First-principles data

WFeCoSi (F-43m), on the lattice of NbFeCoSi | r²SCAN+rVV10 | D(E) averaged from about 0.2 eV below to about 0.2 eV above EF 0.453 states/eV per atom | average Fermi velocity 4.208 10⁵ m/s | spin polarization near EF 79.14 % | maximum spin magnetic moment on a single atom 1.523 μB
Cs3Ag3As2 (R-3m) | DFT-LDA | mean atomic volume 30.3 Å3/atom
AlB2-type BaGa2 | SevenNet-0 (machine-learned potential) (remark: without LO-TO splitting) | ω_max(Γ) 148 cm^-1
Ga3Al2P3Sb2 (Imm2), -2% biaxial strain in the (001) plane | r²SCAN (remark: without LO-TO splitting) | ω_max(Γ) 428 cm^-1
NaKPdH2 (I4mm) | r²SCAN | mean atomic volume 18.1 Å3/atom
Rh3PtGa2 (P2/m), +1% biaxial strain in the (001) plane | TM | D(E) averaged from about 0.2 eV below to about 0.2 eV above EF 0.707 states/eV per atom
HfNb3Sn2 (Amm2) | GGA-PBEsol (remark: doubtful: it relaxed to a cell whose proportions differ from the given one's by over 8%) | heat of formation -0.23 eV/atom
CdHgZn2Se4 (R3m) | r²SCAN | mean atomic volume 25.9 Å3/atom
MgCu2SiSe4 (I-42m) | PET-OMat-S (machine-learned potential) | heat of formation -0.53 eV/atom
BeMg3S4 (I-42m) | r²SCAN | mean atomic volume 20.4 Å3/atom
TiVCSi (P-3m1) | PET-OMAD-S (machine-learned potential) | polycrystalline shear modulus in the Voigt-Reuss-Hill approximation 125.1 GPa | Hill-averaged Young's modulus 305.2 GPa | C11 307.6 GPa | C12 102.3 GPa | C13 120.7 GPa | C33 335.7 GPa
Sc5Au (C2/m) | GGA-PBEsol (remark: without LO-TO splitting) | ω_max(Γ) 231 cm^-1
Ag2CaCl4 (C2/m) | GGA-PBEsol | directional harmonic mean hole mass ⟨1/mh*⟩⁻¹ 1.075 m_0 | polycrystalline shear modulus in the Voigt-Reuss-Hill approximation 7.11 GPa | Hill-averaged Young's modulus 19.33 GPa | Poisson's ratio (Voigt–Reuss–Hill average) 0.360 | longitudinal wave velocity of the polycrystalline aggregate 2.939 km/s
Ta2HfVN4 (P4mm) | r²SCAN | calculated bandgap 0.00 eV
PtCu (P4/mmm) | r²SCAN | calculated bandgap 0.00 eV
MoSeTe (Pm) | vdW-DF3-opt1 | calculated bandgap 0.79 eV
SrScPt2Zn (I-4m2) | SevenNet-0 (machine-learned potential) | wavenumber of the lowest-lying optical phonon at the Brillouin zone centre (negative if imaginary) 65.19 cm^-1
TiSi4C5 (P3m1) | PBEsol+DMFT | max. long-lived d moment (PM state) 0.049 μB | maximum instantaneous local moment of a d shell 1.466 μB
La2GdAl3Te6 (P1) | GGA-PBEsol | mean atomic volume 27.4 Å3/atom
3C-SiC (F-43m), +1% biaxial strain in the (111) plane | MACE-MPA-0 (machine-learned potential) | wavenumber of the lowest-lying optical phonon at the Brillouin zone centre (negative if imaginary) 727.1 cm^-1
AlGaSe3 (Cc) | DFT-LDA | average electron effective mass 0.37 m_0
B19 TiPt (Pmma), +1% biaxial strain in the (001) plane | r²SCAN | mean atomic volume 15.6 Å3/atom [lab value: unstrained TiPt (Pm-3m): volume = 16.26 Å³/atom (diffraction)]
HfCuGa (Immm) | PET-OMAD-S (machine-learned potential) | heat of formation -0.38 eV/atom
TaSiP2 (Amm2) | HSE | heat of formation -0.37 eV/atom